{"compound": "monoclinic SnPbZn2SeTe3", "space_group": "Pm", "method": "BEEF-vdW", "cell volume per atom [Å3/atom]": 33.0}
{"compound": "CaZnOS", "space_group": "P63mc", "system": "-1.5% uniaxial strain along [11-20]", "method": "SCAN+rVV10", "cell volume per atom [Å3/atom]": 17.0}
{"compound": "BaFeO3", "space_group": "Pm-3m", "system": "-1.5% biaxial strain in the (001) plane", "method": "PET-OMat-S (machine-learned potential)", "cell volume per atom [Å3/atom]": 12.8, "expt.": "unstrained BaFeO3 (R3m): volume = 13.08 Å³/atom (293 K, diffraction)"}
{"compound": "tetragonal BaSrTe2", "space_group": "P4/mmm", "system": "uniaxial [001] strain of +2%", "method": "PET-OMat-S (machine-learned potential)", "cell volume per atom [Å3/atom]": 42.1}
{"compound": "monoclinic AgAuS", "space_group": "P21/m", "system": "biaxial ε_∥ = +2%, (100) plane", "method": "rVV10", "cell volume per atom [Å3/atom]": 23.5}
{"compound": "hexagonal In2O3", "space_group": "P63/mmc", "system": "under 2 GPa pressure", "method": "BLYP", "cell volume per atom [Å3/atom]": 14.5, "expt.": "In2O3 (R-3c) at ambient pressure: volume = 12.61 Å³/atom (diffraction)"}
{"compound": "CdN6", "space_group": "C2", "system": "at 10 GPa", "method": "rev-vdW-DF2", "cell volume per atom [Å3/atom]": 11.2}
{"compound": "RbTcF6", "space_group": "Fm-3m", "system": "+3% biaxial strain in the (110) plane", "method": "PBEsol", "cell volume per atom [Å3/atom]": 26.1}